Crystal  Symmetry  System  Functional  Remark  Result  expt.
trigonal NaCaLaBr₆  No. 143  keeping the NaPbLaBr₆ lattice  WC  -  theoretical minimum direct band gap 3.483 eV  -
rhombohedral La₂PbI₂  No. 166  -  HLE17  doubtful  hole effective mass (harmonic mean over directions) 2.005 m0  -
triclinic RuCo₃NiAg₃  No. 1  P1 chemical order, 47% hetero-pairs  MACE-MPA-0 (machine-learned potential)  -  enthalpy of formation 0.34 eV per atom  -
monoclinic Cr₂TiTe₂Se₂  No. 8  -  DFT-HSE06  -  total magnetic moment per atom 1.14 μB/atom  -
orthorhombic Nb₃FeCu  No. 69  -  DFT-PBEsol  -  density of states within about 0.2 eV of the Fermi energy 1.198 states/eV per atom  -
trigonal ordered ZrSe₁.₆Te₀.₄  No. 156  -  rMS-RPBEl  -  density of states within about 0.4 eV of the Fermi energy 0.217 states/eV per atom  -
Ag2CdGeSe3Te  Cm  -  DFT-PBEsol  -  mean atomic volume 26.9 Å³/atom  -
4Hb-tantalum(IV) selenide  -  -2.4% [112̄0] uniaxial strain  r2SCAN+D3(BJ)  -  mean atomic volume 21.6 Å³/atom  unstrained TaSe2 (P63/mmc): volume = 21.75 Å³/atom (diffraction)
rhombohedral Ag₂S₃  No. 166  at 7.5 gigapascals  r2SCAN+D4  -  mean atomic volume 16.5 Å³/atom  -
monoclinic Ge₃Si₄C₃  No. 8  +1.5% isotropic strain within the (100) plane  DFT-r2SCAN  -  longest C–X distance (X = first-shell neighbor) 2.084 Å; lattice strain perpendicular to the (100) planes -0.950 %  -
hexagonal Cr₃AlN₂  No. 194  -  DFT-r2SCAN  -  aggregate shear-wave velocity VS 4.924 km s⁻¹; elastic-constant Debye temperature TD 732.8 K  -
tetragonal VMn₂Ge  No. 123  -  SevenNet-0 (machine-learned potential)  doubtful: it relaxed to a cell whose proportions differ from the given one's by over 8%  shear modulus (VRH average) 30.03 GPa; isotropic Young's modulus in the Voigt–Reuss–Hill (VRH) scheme 84.60 GPa; c11 193.8 GPa; c12 180.8 GPa; c13 144.4 GPa; c33 144.3 GPa  -
BaCr2O5  Pmmn  +3% uniaxial strain along [001]  DFT-r2SCAN  -  mean atomic volume 14.3 Å³/atom  -
monoclinic La₃Cu₂Cd₄  No. 12  -  PET-MAD-S 1.6 (machine-learned potential)  -  shear modulus (VRH average) 22.61 GPa; isotropic Young's modulus in the Voigt–Reuss–Hill (VRH) scheme 59.88 GPa; isotropic Poisson ratio (VRH) 0.324; polycrystalline longitudinal sound velocity 3.364 km s⁻¹; aggregate shear-wave velocity VS 1.716 km s⁻¹; elastic-constant Debye temperature TD 198.8 K  -
rhombohedral Ba₃SeO₆  No. 148  -  SevenNet-l3i5 (machine-learned potential)  -  softest optical mode frequency at q = 0 (negative if unstable) 72.28 cm⁻¹  -
cubic Fe₂Pt  No. 227  parallel spin alignment  DFT-PBEsol  -  unit cell dimension a 6.657 Å; density ρ 13.81 g cm⁻³; average nearest-neighbor distance 2.489 Å  -
Zr3ReAl3Si2  P-62m  -  SevenNet-l3i5 (machine-learned potential)  without LO-TO splitting  highest phonon wavenumber at q = 0 (without LO–TO splitting) 365 cm⁻¹  -
triclinic C₁₁H₁₅CuCl₂N₂O₂  No. 1  -  rVV10  doubtful: the cell isn't fully relaxed; without LO-TO splitting  highest phonon wavenumber at q = 0 (without LO–TO splitting) 3389 cm⁻¹  -
monoclinic LaMoN₃  No. 11  +1% isotropic strain within the (001) plane  GAM  -  electron effective mass m* 1.46 m0  -
monoclinic ZrSn₂S₄Se₂  No. 8  +2.4% [010] uniaxial strain, lateral dimensions fixed  r2SCAN+D3(BJ)  -  electron effective mass m* 0.66 m0  -
tetragonal LaRu₂Zn₂C  No. 123  -  r2SCAN+SOC  -  density of states within about 0.2 eV of the Fermi energy 0.465 states/eV per atom  -
monoclinic YCuPbS₃  No. 11  -  DD-PBE0+SOC  -  theoretical band gap 1.95 eV  -
tetragonal Ca₃ScAu₄  No. 123  -1.5% isotropic strain within the (001) plane  DFT-PBEsol  -  mean atomic volume 21.4 Å³/atom  -
hexagonal In₆IrTeSe  No. 190  -  PET-MAD-S 1.6 (machine-learned potential)  -  mean atomic volume 24.7 Å³/atom  -
monoclinic ScC₂  No. 15  -  DFT-PBEsol  -  enthalpy of formation -0.16 eV per atom  -
tetragonal AuIn₃As₂S₂  No. 115  -  DFT-HSE06  -  theoretical band gap 0.21 eV  -
rhombohedral Ta₂W₃Mo₂  No. 166  -  SCAN  -  enthalpy of formation -0.12 eV per atom  -
cubic KAlHfTiO₆  No. 216  -  DFT-PBEsol  -  enthalpy of formation -2.29 eV per atom  -
tetragonal lanthanum strontium aluminate  No. 107  -  DSH  -  theoretical minimum direct band gap 6.080 eV  -
monoclinic HfAl₃C₂N₂  No. 12  -  MS-PBEl  doubtful: it includes the strain energy of another functional's geometry  enthalpy of formation -0.40 eV per atom  -
tetragonal CoNiAs  No. 129  -  PBEsol+DMFT  -  largest local d moment surviving at long times in the paramagnet 0.088 μB; largest instantaneous d-shell magnetic moment 1.392 μB; mass enhancement m*/m 1.442  -
monoclinic RuAg₂CuO₄  No. 10  -  PBEsol+DMFT  -  largest local d moment surviving at long times in the paramagnet 1.596 μB; largest instantaneous d-shell magnetic moment 2.006 μB  -